With G₀W₀@r2SCAN, we obtain for CaBe2Sb2 [P-3m1] a smallest direct quasiparticle gap from G0W0 on top of r2SCAN of 2.02 eV and a difference between the direct and fundamental band gaps (G0W0 from r2SCAN) of 0.92 eV.
Calculations on Cd2SiTe4 [I-4] with G₀W₀@r2SCAN yield a smallest direct quasiparticle gap from G0W0 on top of r2SCAN of 2.10 eV and a difference between the direct and fundamental band gaps (G0W0 from r2SCAN) of 0.00 eV.
Calculations on KAs4O6Cl [P6/mmm] (start: r²SCAN) with G₀W₀@r2SCAN yield a smallest direct quasiparticle gap from G0W0 on top of r2SCAN of 5.71 eV and a difference between the direct and fundamental band gaps (G0W0 from r2SCAN) of 0.00 eV.
With G₀W₀@r2SCAN, we obtain for RhAsSe [P213] a smallest direct quasiparticle gap from G0W0 on top of r2SCAN of 1.92 eV and a difference between the direct and fundamental band gaps (G0W0 from r2SCAN) of 0.37 eV.
Calculations on RbTaOCl4 [P4] (start: r²SCAN) with G₀W₀@r2SCAN yield a smallest direct quasiparticle gap from G0W0 on top of r2SCAN of 5.64 eV and a difference between the direct and fundamental band gaps (G0W0 from r2SCAN) of 0.15 eV.
With G₀W₀@r2SCAN, we obtain for Ba2LaTaO6 [C2/m] a smallest direct quasiparticle gap from G0W0 on top of r2SCAN of 5.57 eV and a difference between the direct and fundamental band gaps (G0W0 from r2SCAN) of 0.10 eV.
With G₀W₀@r2SCAN, we obtain for Zn4Si2O7(OH)2·H2O [Imm2] a smallest direct quasiparticle gap from G0W0 on top of r2SCAN of 6.81 eV and a difference between the direct and fundamental band gaps (G0W0 from r2SCAN) of 0.26 eV.
With G₀W₀@r2SCAN, we obtain for NaCaSb [P63/mmc] a smallest direct quasiparticle gap from G0W0 on top of r2SCAN of 0.99 eV and a difference between the direct and fundamental band gaps (G0W0 from r2SCAN) of 0.00 eV.
With G₀W₀@r2SCAN, we obtain for Na3Sc(BO3)2 [P21/c] a smallest direct quasiparticle gap from G0W0 on top of r2SCAN of 6.66 eV and a difference between the direct and fundamental band gaps (G0W0 from r2SCAN) of 0.00 eV.
With G₀W₀@r2SCAN, we obtain for KNaTeS2 [Cmc21] a smallest direct quasiparticle gap from G0W0 on top of r2SCAN of 2.31 eV and a difference between the direct and fundamental band gaps (G0W0 from r2SCAN) of 0.16 eV.
With G₀W₀@r2SCAN, we obtain for NaCa3SbTe5 [Cm] (start: r²SCAN) a smallest direct quasiparticle gap from G0W0 on top of r2SCAN of 2.35 eV and a difference between the direct and fundamental band gaps (G0W0 from r2SCAN) of 0.23 eV.
With G₀W₀@r2SCAN, we obtain for AgGaTe2 [I-42d] (start: r²SCAN) a smallest direct quasiparticle gap from G0W0 on top of r2SCAN of 1.41 eV and a difference between the direct and fundamental band gaps (G0W0 from r2SCAN) of 0.00 eV. Measurements on it find a band gap of 1.32 eV (chalcopyrite, direct).
Calculations on K2Th2P3F [R-3m] with G₀W₀@r2SCAN yield a smallest direct quasiparticle gap from G0W0 on top of r2SCAN of 1.79 eV and a difference between the direct and fundamental band gaps (G0W0 from r2SCAN) of 0.11 eV.
With G₀W₀@r2SCAN, we obtain for cubic Ba2YTaO6 (start: r²SCAN) a smallest direct quasiparticle gap from G0W0 on top of r2SCAN of 5.49 eV and a difference between the direct and fundamental band gaps (G0W0 from r2SCAN) of 0.00 eV. Measurements on it find a band gap of 4.6 eV (powder, diffuse reflectance).
With G₀W₀@r2SCAN, we obtain for GeTe3I2 [P-3m1] (start: r²SCAN) a smallest direct quasiparticle gap from G0W0 on top of r2SCAN of 1.27 eV and a difference between the direct and fundamental band gaps (G0W0 from r2SCAN) of 0.17 eV.
With G₀W₀@r2SCAN, we obtain for Bi3O2SCl3 [P4mm] (start: r²SCAN) a smallest direct quasiparticle gap from G0W0 on top of r2SCAN of 1.76 eV and a difference between the direct and fundamental band gaps (G0W0 from r2SCAN) of 0.00 eV.
Calculations on Zn3WN4 [P-43m] (start: r²SCAN) with G₀W₀@r2SCAN yield a smallest direct quasiparticle gap from G0W0 on top of r2SCAN of 3.60 eV and a difference between the direct and fundamental band gaps (G0W0 from r2SCAN) of 0.45 eV.
Calculations on KSnAs [P63mc] (start: r²SCAN) with G₀W₀@r2SCAN yield a smallest direct quasiparticle gap from G0W0 on top of r2SCAN of 1.17 eV and a difference between the direct and fundamental band gaps (G0W0 from r2SCAN) of 0.02 eV.
With G₀W₀@r2SCAN, we obtain for Cd2TeI2 [I-4m2] (start: r²SCAN) a smallest direct quasiparticle gap from G0W0 on top of r2SCAN of 2.96 eV and a difference between the direct and fundamental band gaps (G0W0 from r2SCAN) of 0.00 eV.
With G₀W₀@r2SCAN, we obtain for Rb2HgTe2 [Cmc21] a smallest direct quasiparticle gap from G0W0 on top of r2SCAN of 1.39 eV and a difference between the direct and fundamental band gaps (G0W0 from r2SCAN) of 0.00 eV.
Calculations on Li10Zn4O9 [P42/nmc] with G₀W₀@r2SCAN yield a smallest direct quasiparticle gap from G0W0 on top of r2SCAN of 5.11 eV and a difference between the direct and fundamental band gaps (G0W0 from r2SCAN) of 0.00 eV.
With G₀W₀@r2SCAN, we obtain for BaCdSbH [P3m1] (start: r²SCAN) a smallest direct quasiparticle gap from G0W0 on top of r2SCAN of 1.81 eV and a difference between the direct and fundamental band gaps (G0W0 from r2SCAN) of 0.05 eV.
Calculations on SiB2N3 [Imm2] with G₀W₀@r2SCAN yield a smallest direct quasiparticle gap from G0W0 on top of r2SCAN of 5.73 eV and a difference between the direct and fundamental band gaps (G0W0 from r2SCAN) of 0.73 eV.
With G₀W₀@r2SCAN, we obtain for K2MgSe2 [Ibam] a smallest direct quasiparticle gap from G0W0 on top of r2SCAN of 4.71 eV and a difference between the direct and fundamental band gaps (G0W0 from r2SCAN) of 0.25 eV.